| Crystal | Symmetry | System | Functional | Remark | Result | lab value |
|---|---|---|---|---|---|---|
| zincblende ZnS | F$\bar{4}$3m | biaxial ε$_{∥}$ = +1%, (001) plane | PBEsol | - | calculated smallest valence-to-conduction band gap at the same k-point 2.002 eV | unstrained ZnS (zincblende, F-43m): band gap = 3.8 eV (direct) |
| MoTaS$_{4}$ | P$\bar{6}$m2 | - | LDA | - | electronic DOS in a window of about ±0.2 eV centered on the Fermi energy 0.392 states/eV per atom; VRH shear modulus G 42.01 GPa; Hill Young's modulus E$_{H}$ 104.5 GPa; C$_{11}$ 228.0 GPa; C$_{12}$ 68.17 GPa; C$_{13}$ 11.90 GPa | - |
| Hf$_{2}$CN | Cm | - | SevenNet-l3i5 (machine-learned potential) | - | volume 12.1 Å^3/atom | - |
| rocksalt TiN | - | -2% [001] uniaxial strain | PBE | doubtful: it includes the strain energy of another functional's geometry | strain energy per atom 14.64 meV per atom | - |
| Mg2ZnO3 | P-6m2 | +2.4% uniaxial strain along [1-100] | PBE | without LO-TO splitting | highest-frequency Γ mode without LO–TO splitting 577 cm-1 | - |
| ZB InP | - | - | PBEsol | without LO-TO splitting | highest-frequency Γ mode without LO–TO splitting 296 cm-1 | highest zone-centre phonon = 308.2 cm⁻¹ (zincblende, 4.2 K, quoted from earlier work) |
| Ni$_{2}$CoSi$_{6}$ | Immm | biaxial ε$_{∥}$ = +2.25%, (001) plane | PBE | - | electronic DOS in a window of about ±0.2 eV centered on the Fermi energy 0.163 states/eV per atom | - |
| TaTiSi$_{4}$ | F222 | - | LDA | - | formation enthalpy -0.61 eV/atom | - |
| Sn$_{3}$SiGe$_{2}$ | Imm2 | biaxial ε$_{∥}$ = +1%, (001) plane | PBE | - | volume 29.7 Å^3/atom | - |
| m-Ni$_{4}$B$_{3}$ | - | biaxial ε$_{∥}$ = +2%, (100) plane | PBE | - | volume 8.8 Å^3/atom | unstrained Ni4B3 (C2/c): volume = 8.52 Å³/atom (diffraction) |
| TiMoCo4 | F-43m | - | optB88-vdW | - | electronic DOS in a window of about ±0.2 eV centered on the Fermi energy 1.750 states/eV per atom | - |
| CoNiRu | P3m1 | - | MACE-MPA-0 (machine-learned potential) | - | incompressibility 228 GPa | - |
| NbNiNaO$_{4}$ | P4$_{3}$22 | - | PBE+U | - | lattice constant a 6.343 Å; unit-cell parameter c 8.732 Å | - |
| AlGaNi$_{6}$ | P4/mmm | biaxial ε$_{∥}$ = +2%, (001) plane | PBEsol | - | volume 11.1 Å^3/atom | - |
| Sn$_{2}$PbCaO$_{6}$ | Pmm2 | - | PBE | - | crystal density 6.938 g/cc; ⟨d$_{NN}$⟩ 2.133 Å; lattice constant a 4.073 Å; unit cell dimension b 8.174 Å; mean bond length between the Ca site and its 12 nearest neighbours 2.894 Å | - |
| Ba$_{8}$Sb$_{2}$AsP | Amm2 | - | PBE | - | electronic DOS in a window of about ±0.4 eV centered on the Fermi energy 0.606 states/eV per atom | - |